Relaxed structures from a DFT study of interstitial Ni in Bi2Se3 (R-3m)

They can include metastable forms and reference structures, such as a clean host or a free molecule. Learned potentials proposed many of the starting structures, and made any amorphous part.

A periodic cell (Bi20NiSe30), relaxed in DD-RSH-CAM:
51
Lattice="-10.3616 3.5894 0 -4.1447 -4.7858 -9.76 -6.217 -5.9823 9.76" pbc="T T T"
Se -14.494 -1.198 -9.756
Bi -12.416 -2.455 -7.924
Bi -8.286 -2.395 -7.835
Se -14.465 -3.576 -6.326
Se -10.353 -3.588 -6.323
Se -6.197 -3.562 -6.322
Se -12.427 -0.022 -6.347
Se -16.596 -4.803 -3.481
Se -12.446 -4.78 -3.475
Se -8.298 -4.8 -3.49
Se -14.52 -1.185 -3.452
Se -10.357 -1.197 -3.458
Se -6.211 -1.222 -3.452
Bi -14.532 -5.966 -1.969
Bi -6.247 -5.981 -1.959
Bi -12.445 -2.382 -1.96
Bi -8.292 -2.416 -1.951
Bi -18.668 -5.977 -1.924
Bi -10.371 -5.97 -1.934
Bi -10.266 1.147 -1.858
Bi -4.216 -2.417 -1.838
Se -16.569 -7.191 -0.029
Se -8.302 -7.178 -0.039
Se -12.432 -7.141 -0.002
Se -14.509 -3.578 -0.01
Se -10.368 -3.581 -0.019
Se -6.234 -3.615 -0.006
Se -8.241 -0.039 0.01
Se -4.138 -0.002 0.012
Se -12.458 -0.022 0.051
Bi -10.383 -8.39 1.842
Bi -16.558 -4.805 1.846
Bi -12.48 -4.741 1.837
Bi -8.295 -4.761 1.866
Bi -14.43 -1.155 1.853
Bi -10.328 -1.211 1.944
Bi -6.173 -1.216 1.948
Bi -2.046 -1.189 1.935
Se -6.258 -6.012 3.425
Se -14.511 -5.947 3.408
Se -10.389 -5.945 3.43
Se -12.435 -2.374 3.423
Se -8.264 -2.406 3.454
Se -4.098 -2.398 3.457
Ni -8.373 -7.204 4.148
Se -14.518 -3.636 6.324
Se -10.347 -3.598 6.304
Se -6.231 -3.599 6.314
Se -8.266 -7.186 6.532
Bi -12.407 -4.799 7.834
Bi -8.292 -4.696 7.911

A periodic cell (Bi20NiSe30, charge +2, net moment 2 μB), relaxed in HSE06:
51
Lattice="-10.3616 3.5894 0 -4.1447 -4.7858 -9.76 -6.217 -5.9823 9.76" pbc="T T T"
Se -14.446 -1.192 -9.67
Bi -12.393 -2.443 -7.815
Bi -8.265 -2.39 -7.787
Se -14.483 -3.613 -6.281
Se -10.318 -3.604 -6.276
Se -6.197 -3.562 -6.283
Se -12.399 -0.037 -6.284
Se -8.306 -4.808 -3.471
Se -12.464 -4.742 -3.469
Se -14.545 -1.176 -3.477
Se -10.381 -1.167 -3.473
Se -6.241 -1.201 -3.472
Se -16.56 -4.808 -3.445
Bi -6.237 -5.98 -1.967
Bi -8.33 -2.391 -1.962
Bi -4.197 -2.368 -1.961
Bi -18.603 -6.042 -1.911
Bi -10.43 -5.951 -1.942
Bi -14.458 -5.941 -1.913
Bi -12.472 -2.338 -1.939
Bi -10.292 1.204 -1.937
Se -8.304 -7.235 -0.066
Se -10.418 -3.589 -0.084
Se -6.156 -3.537 -0.087
Se -8.283 0.014 -0.05
Se -16.602 -7.14 0.012
Se -14.479 -3.623 -0.006
Se -12.415 -7.117 0.073
Se -12.437 -0.009 0.056
Se -4.201 -0.047 0.094
Bi -8.295 -4.792 1.637
Bi -10.289 -8.401 1.949
Bi -16.623 -4.822 1.921
Bi -12.479 -4.72 1.918
Bi -10.425 -1.199 1.944
Bi -14.496 -1.126 1.907
Bi -6.162 -1.217 1.969
Bi -2.028 -1.194 1.968
Se -10.2 -5.867 3.42
Se -6.367 -5.871 3.428
Se -8.32 -2.564 3.434
Se -14.521 -5.955 3.451
Se -4.118 -2.383 3.478
Se -12.462 -2.338 3.465
Ni -8.287 -4.787 4.884
Se -8.254 -7.002 6.333
Se -10.208 -3.695 6.339
Se -6.374 -3.699 6.346
Se -14.473 -3.638 6.301
Bi -12.439 -4.851 7.858
Bi -8.28 -4.774 8.129
